First-principles data

Rb2MgZnBr6 (P4/m) / HSE06 hybrid DFT / calculated least direct gap: 3.22 eV
K2SnTe5 (I4/mcm, #140) / HSEsol / calculated least direct gap: 1.08 eV / calculated band gap with spin-orbit coupling: 0.98 eV / density: 5.12 g/cm³ / energy above competing phases: -15 meV/atom [experimental value: density 5.02 g/cm³ (tetragonal, X-ray density)]
K2AgVS4 (Fddd, #70), without spin polarization / r2SCAN+rVV10 / calculated least direct gap: 1.60 eV
Ba2LuTaO6 (Fm-3m, #225) / HSE06 hybrid DFT / calculated least direct gap: 5.07 eV / density: 8.19 g/cm³ / energy above competing phases: -75 meV/atom
LiRaSeF (P4/nmm) / HSE06 hybrid DFT / calculated least direct gap: 4.12 eV / density: 6.00 g/cm³ / energy above competing phases: 48 meV/atom
K3VO4 (I-42m, #121) / HSE06 hybrid DFT / calculated least direct gap: 5.55 eV
CoMn2O4 (I4_1/amd, #141) / r2SCAN+U / calculated least direct gap: 1.43 eV
InAlN2 (I-42d) / HSE06 hybrid DFT / calculated least direct gap: 2.54 eV [experimental value: Al0.5In0.5N (alloy, wurtzite, P63mc): optical gap 2.56 eV (film, sputtered on sapphire, degenerate n-type 10^20-10^21 cm-3, Burstein-Moss shifted)]
Ge2SeS (P2_1/m, #11) / HSE06+D3 / calculated least direct gap: 1.62 eV / density: 4.77 g/cm³ / energy above competing phases: 7 meV/atom [experimental value: Ge2SeS (alloy, Pnma): smallest direct gap 1.38 eV (polarised absorption and photoreflectance)]
LiBF4 (P3_121, #152) / r2SCAN meta-GGA / calculated least direct gap: 9.45 eV
NaGdF4 (P3, #143) / r2SCAN+rVV10 / calculated least direct gap: 6.54 eV
Na7(CO3)2F3 (P-6, #174) / r2SCAN meta-GGA / calculated least direct gap: 4.36 eV
Ce2CdN2Se2 (P4_2/nmc, #137) / HSE06 hybrid DFT / calculated least direct gap: 1.92 eV
TlRu(SO4)2 (C2/m, #12) / r2SCAN meta-GGA / calculated least direct gap: 0.76 eV
BaFeOSI (C2/m, #12) / HSE06 hybrid DFT / calculated least direct gap: 3.07 eV
LiMnRuBr6 (P312) / r2SCAN+U+rVV10 / calculated least direct gap: 0.47 eV